First-principles data

compound  space group  system  functional  volume per atom [Å³/atom]  lab value
GaN  -  -  DFT-r2SCAN  11.4  volume = 11.52 Å³/atom (diffraction)
SrTiO3  P4mm, No. 99  pressure: 6 GPa  MACE-MPA-0 (machine-learned potential)  11.9  SrTiO3 (Pm-3m) at ambient pressure: volume = 11.85 Å³/atom (diffraction)
Ge2Si  Pmn2_1, No. 31  uniaxially strained by -4.5% along [001]  Tersoff (force field)  21.3  -
B6N5Sb  Amm2, No. 38  -  PBE+D3(BJ)  10.4  -
TlTi5S8  C2/m, No. 12  biaxial ε_∥ = -1.2%, (001) plane  GFN1-xTB (tight binding)  17.4  -
Ga4Te3S  P3m1, No. 156  biaxial ε_∥ = -2%, (0001) plane  PET-OMat-S+D3(BJ) (machine-learned potential)  27.0  -
cubic perovskite PbGeO3  -  -  SCAN  11.3  PbGeO3 (R-3): volume = 17.08 Å³/atom (293 K, diffraction)
MgMnCo2Ag2  P21/m  -1.5% uniaxial strain along [001]  SevenNet-l3i5 (machine-learned potential)  14.5  -
delta-AuSn  P63/mmc  -  PET-OMAD-S (machine-learned potential)  22.5  volume = 22.35 Å³/atom (diffraction)
Cs2Al2SO3  R-3m, No. 166  biaxial ε_∥ = +0.75%, (0001) plane  DFT-PBE  21.2  -
AlB3N2P2  P3m1, No. 156  -  PBE+D3(BJ)  11.4  -
AlNbO4  I-4m2, No. 119  -  SevenNet-l3i5 (machine-learned potential)  11.9  -
PtNiGeSi  P2_1/m, No. 11  uniaxially strained by +3% along [010]  PET-MAD-S 1.6 (machine-learned potential)  14.4  -
TaWMo2S8  Imm2, No. 44  biaxial ε_∥ = +1.2%, (010) plane  PBE+D3(BJ)  18.0  -
FePtNi2  R-3m, No. 166  uniaxially strained by +0.5% along [0001]  EAM (force field)  12.0  -
GeInGa3Te7  P3m1, No. 156  -  rVV10  29.2  -
ScAlAs2  P4/mmm, No. 123  -  DFT-PBEsol  19.3  -
MoReS4  P-6m2, No. 187  -  rev-vdW-DF2  17.7  -
CdSiP2 chalcopyrite  -  -  DFT-r2SCAN  21.2  -
In3GaAs4  P-43m  -  PET-OMAD-S (machine-learned potential)  26.8  -
TlAl2CAs  P4mm, No. 99  -  PET-OMat-S (machine-learned potential)  21.0  -
D022 VNi3  -  pressure: 1.5 GPa  DFT-PBEsol  10.7  VNi3 (I4/mmm) at ambient pressure: volume = 11.31 Å³/atom (diffraction)
ZrWTe8  P422  -  DFT-PBEsol  28.7  -
Sr2MnVO6  P4/mmm, No. 123  -  PET-OMat-S (machine-learned potential)  12.0  -
HfZr2N3  P-3m1, No. 164  -  PET-OMAD-S (machine-learned potential)  11.6  -
Sc2YAl2N5  C2/m, No. 12  -  rev-vdW-DF2  11.0  -
CaCdPI  Pmm2, No. 25  pressure: 1 GPa  PBE+D3(BJ)  34.2  -
NaLiGe2Ta2O10  C2  at 2 GPa  PET-OMAD-S (machine-learned potential)  12.1  -
wurtzite CdTe  -  pressure: 1.5 GPa  DFT-PBE  34.8  CdTe (F-43m) at ambient pressure: volume = 34.01 Å³/atom (diffraction)
TlPbClI2  P4/mmm, No. 123  pressure: 3 GPa  PET-MAD-S 1.6 (machine-learned potential)  39.3  -
RbLiTa2O6  Amm2, No. 38  -  MACE-MPA-0 (machine-learned potential)  13.2  -
AlN  -  -  revPBE  10.8  volume = 10.43 Å³/atom (diffraction)